DFT results

[DFT (r2SCAN)] Nb5Ge3 in I4/mcm, (101) surface: work function = 4.0 eV
[DFT (r2SCAN)] Pt27Cu5 in Cmmm: density = 19.62 g/cm³, energy above competing phases = 3 meV/atom, cohesive energy = 5.50 eV/atom, states at Fermi level = 1.15 per eV per atom
[r2SCAN+rVV10] trimercury dioxide sulfate in P31: exfoliation energy = 40.0 meV/Å²
[DFT (r2SCAN)] L12 Pt3Pb in Pm-3m: density = 19.19 g/cm³, energy above competing phases = 37 meV/atom, cohesive energy = 5.08 eV/atom, states at Fermi level = 0.29 per eV per atom
[DFT (r2SCAN)] Zn28PdO30 in P3: energy of formation = -1.5 eV per atom
[hybrid DFT (HSE06)] Ca2 Ge1 O6 Ti1 in P21/c: computed least direct gap = 4.87 eV, computed band gap with spin-orbit coupling = 4.83 eV
[DFT (r2SCAN)] Ge1 K1 Pd3 Si1 in P-6m2: density = 6.78 g/cm³, cohesive energy = 4.10 eV/atom, states at Fermi level = 0.153 per eV per atom
[DFT (r2SCAN)] Al11 Cu2 Pd24 Ta1 Zn10 in P-3m1: shear modulus = 35 GPa, Young's modulus = 98 GPa
[r2SCAN+rVV10] Ag1 Al5 S8 in R-3m: bulk modulus = 93 GPa
[DFT (r2SCAN)] Sr3CuMgP2F3 in P-3m1: net moment = 0.0 μB per atom
[DFT (r2SCAN)] Pt2Sc2O7 in Fd-3m: shear modulus = 116 GPa, Young's modulus = 297 GPa
[DFT (r2SCAN)] paracelsian-type SrGa2Si2O8: volume = 14 Å³ per atom [experiment: SrGa2Si2O8 (C2/c): volume 13.97 Å³/atom (diffraction)]
[DFT (r2SCAN)] Gd2 Lu1 O10 Si2 Y1 in P-1: density = 6.55 g/cm³, energy above competing phases = 5 meV/atom, cohesive energy = 6.99 eV/atom
[r2SCAN+rVV10] Ba3 Ir1 O6 in P21/c: largest atomic moment = 1.20 μB, magnetisation = 0.00 T, lead of parallel spins over the best other order = -18 meV per magnetic atom
[DFT (r2SCAN)] Tl2Ir2O7 in P3121: shear modulus = 76 GPa, Young's modulus = 197 GPa
[DFT (r2SCAN)] Sb1 Si2 Ta4 Ti1 in I4/mcm: volume = 17 Å³ per atom